Simulation summary

compound & space group & system & functional & remark & result & expt. \\
\hline
Mo3 Re1 S6 Se2 & Cm, #8 & neutral vacant molybdenum site (Va_Mo) (site 2 of 3), calculated in a cell of 24 atoms & PBE+D3(BJ) & doubtful: it relaxed to a cell whose proportions differ from the given one's by over 8% & density of states N(E) averaged over approximately E$_{F}$ ± 0.4 eV 0.408 states/eV per atom & - \\
orthorhombic NaAgCl$_{2}$ & Pmmn & - & WC & doubtful: it includes the strain energy of another functional's geometry & ΔH$_{f}$ -1.1 eV per atom & - \\
orthorhombic TiGe$_{2}$O$_{6}$ & C222 & - & DFT-PBE & doubtful & mean nearest-neighbour (NN) spacing 1.761 Å; average bond length from Ge to its 4 closest atoms 1.756 Å & - \\
Pd3Zn & P63/mmc & (0001) surface, 4.5 Å film & DFT-PBE & - & density of states N(E) averaged over approximately E$_{F}$ ± 0.2 eV 1.015 states/eV per atom & - \\
hexagonal HfReSi & P$\bar{6}$2m & - & optB88-vdW & - & density of states N(E) averaged over approximately E$_{F}$ ± 0.2 eV 0.258 states/eV per atom & - \\
vanadium monophosphide (VP) & - & thin film exposing the (10$\bar{1}$0) face, about 8 Å thick, with S for the outermost P & WC & doubtful & total magnetic moment per atom 0.1 Bohr magnetons per atom & - \\
tetragonal FePtPd$_{2}$Ni$_{4}$ & P4mm & neutral vacancy on the Ni sublattice (VNi) (next to 4 Ni, 4 Pd and 4 Pt), 32-atom cell, from the pure elements & DFT-PBEsol & - & energy of formation 1.5 eV & - \\
orthorhombic LiAgF$_{2}$ & Pmn2$_{1}$ & (100) face, 9.4 Å film & SCAN & - & ionization potential 6.2 eV & - \\
pyrite-type germanium oxide & - & (001) face, 4.8 Å film & HSE06@PBE & - & theoretical direct gap E$_{g}$,dir 2.570 eV & bulk GeO2 (rutile, P42/mnm): band gap = 4.6 eV \\
CdCl2 & R-3m & sheet, 1 layer & PBEsol+D3 & - & cleaving energy 0.2 J m-2 & - \\
WMo4 & Fmmm & (010) surface, 8.9 Å film & DFT-PBE & - & vacuum work function 4.8 eV & - \\
orthorhombic CoAgCu$_{3}$ & Imm2 & (010) face, 7.2 Å film & revPBE & - & theoretical electronic band gap 0.0 eV & - \\
NaCl-type caesium iodide & - & (001) face, 7.8 Å film & DFT-PBE & - & theoretical direct gap E$_{g}$,dir 4.318 eV & CsI (Pm-3m): band gap = 6.14 eV (at 9 K, by three-photon spectroscopy, on a single crystal) \\
hexagonal Mn$_{3}$Sn & P6$_{3}$/mmc & Ga-for-Sn substitution (GaSn), 1 in 6 & DFT-PBEsol & - & a-axis lattice constant 5.326 Å; lattice constant c 4.229 Å; ⟨d⟩ from the doped site to its 12 NNs 2.626 Å; volume change per atom -1.955 % & - \\
ScAlO3 & R3m & - & DFT-PBEsol & - & a-axis lattice constant 3.206 Å; lattice constant c 17.46 Å; mass per unit volume 3.843 g/cc; mean nearest-neighbour (NN) spacing 1.911 Å; shortest interatomic distance 1.853 Å & ScAlO3 (perovskite, Pnma): density = 4.28 g/cm³ \\
tetragonal Rb$_{2}$PbSnCl$_{6}$ & P4/m & - & DFT-PBE & - & theoretical electronic band gap 1.5 eV & - \\
white tin (elemental tin) & - & - & DFT-PBE & - & density of states N(E) averaged over approximately E$_{F}$ ± 0.2 eV 0.499 states/eV per atom; average electron speed at the Fermi level 12.42 10⁵ m/s & - \\
orthorhombic Pt$_{2}$GeSi & Pmn2$_{1}$ & (100) face, 3.6 Å film & DFT-PBEsol & - & vacuum work function 4.9 eV & - \\
hexagonal titanium(II) selenide (TiSe) & P6$_{3}$/mmc & (10$\bar{1}$0) face, 5.8 Å film & rev-vdW-DF2 & doubtful & density of states N(E) averaged over approximately E$_{F}$ ± 0.2 eV 0.567 states/eV per atom & - \\
cubic perovskite CsHgF3 & Pm-3m & - & TPSS & - & theoretical widest DOS gap near the Fermi level E$_{F}$ 0.800 eV; theoretical ε(lowest unoccupied) − ε(highest occupied) 0.800 eV & - \\
trigonal Hg$_{6}$S$_{2}$Se$_{3}$Te & P3m1 & N-for-S substitution (NS) (site 2 of 2), 1 in 8 & DFT (LDA) & - & ⟨d⟩ from the doped site to its 4 NNs 2.129 Å; volume change per atom -1.676 % & - \\
CuIn4 & Ccce & (110) surface, 5.5 Å film & r²SCAN+rVV10 & - & vacuum work function 4.3 eV & - \\
LiAgCO3 & P21 & - & DFT (r2SCAN) & - & m$_{e}$* 0.83 m_0 & - \\
InSn3 & I4/mmm & - & DFT-PBE & doubtful & ΔE$_{mix}$ vs. I4/mmm In and I4/mmm Sn 0.631 meV atom⁻¹ & - \\